Q: What does hybrid DFT (HSE06) give for RuNiSi2 (P2_1) (+1% uniaxial strain along [010]) (remark: doubtful: the gap is so narrow that the bands may be crossed or inverted)?
A: The calculated smallest direct gap is 0.424 eV.

Q: What does DFT-PBE give for LiPtF6 (R-3) (+1% uniaxial strain along [0001], other dimensions held)?
A: The density of states within about 0.2 eV of the Fermi level is 1.019 states/eV per atom, the energy relative to the unstrained cell is -0.116 meV/atom and the uniaxial stress, positive in tension is 0.459 GPa.

Task: estimate the DFT (LDA) result for NaBa4Bi3O (I4/mcm).
Answer: mean electron mass 0.42 electron masses

In the lab, Si3N4 (P63/m) shows a C33 of 600 GPa (β, single crystal, single-crystal grains in sintered ceramic) and a C44 of 124 GPa (β, whiskers).
Q: What does DFT-PBE give for β-Si3N4 (started as P63)?
A: The elastic constant C33 is 520.6 GPa, the elastic constant C44 is 100.0 GPa and the energy relative to the P63/m structure is 0.00 meV/atom.

Q: What does HSE06@PBE give for SnGe3O8 (Cmmm) (-1.2% uniaxial strain along [010])?
A: The calculated smallest direct gap is 3.043 eV.

Task: estimate the PBE+D3(BJ) result for BiSb3S3Te3 (R3m) (-1% uniaxial strain along [100]).
Answer: volume 27.7 Å³ per atom

Task: estimate the BLYP result for LaAl3C3 (P63/mmc) (at 9 GPa).
Answer: calculated band gap 0.00 eV

In experiments on ZrSiS (P4/nmm), the highest zone-centre phonon is 347 cm⁻¹ (tetragonal PbFCl-type, single crystal, 300 K, Raman spectroscopy).
Q: What does AM05 give for ZrSiS (P4/nmm) (remark: without LO-TO splitting)?
A: The top optical phonon is 378 cm⁻¹.

Task: estimate the vdW-DF-C09 result for CuBiBr2I2 (P2/m) (at 3 GPa) (remark: doubtful).
Answer: hole mass (harmonic mean over directions) 0.759 m_e

Task: estimate the HSE06@PBE result for CuAu-I GaAlAs2 (-0.5% biaxial strain in the (001) plane).
Answer: calculated band gap 1.61 eV

When Na (Im-3m) is measured, the shear modulus is 1.7 GPa (295 K, acoustic), the Young's modulus is 6.8 GPa (bcc), the C11 is 7.4 GPa (bcc, single crystal, 300 K, adiabatic) and the C12 is 6.25 GPa (single crystal, 298 K).
Q: What does DFT-PBEsol give for body-centered cubic Na?
A: The density of states within about 0.2 eV of the Fermi level is 0.454 states/eV per atom, the mean Fermi velocity is 10.74 10⁵ m/s, the shear modulus (Hill average) is 2.77 GPa, the Young's modulus (Hill average) is 7.44 GPa, the elastic constant C11 is 8.87 GPa and the elastic constant C12 is 7.50 GPa.

Task: estimate the DFT-PBEsol result for a sheet of TaS2 (+3% biaxial strain in its plane) (remark: without LO-TO splitting).
Answer: top optical phonon 358 cm⁻¹

Task: estimate the DFT-PBE result for KBiZr2O6 (C2/m) (+1.5% biaxial strain in the (010) plane, other dimensions held).
Answer: mean distance to the nearest neighbour 2.129 Å, shortest distance from O to its first shell of neighbours 1.917 Å and longest distance from O to its first shell of neighbours 2.113 Å

Q: What does rSCAN give for MgZn3S2Se2 (P3m1)?
A: The volume is 21.9 Å³ per atom.

Task: estimate the DFT (LDA) result for ZrNbTi2O8 (C222) (+2.4% biaxial strain in the (010) plane, other dimensions held) (remark: doubtful).
Answer: largest spin moment on one atom 0.002 μB

Task: estimate the LDA (VWN) result for B11 TiCu (-3% uniaxial strain along [001]).
Answer: density of states within about 0.2 eV of the Fermi level 0.606 states/eV per atom and mean Fermi velocity 3.624 10⁵ m/s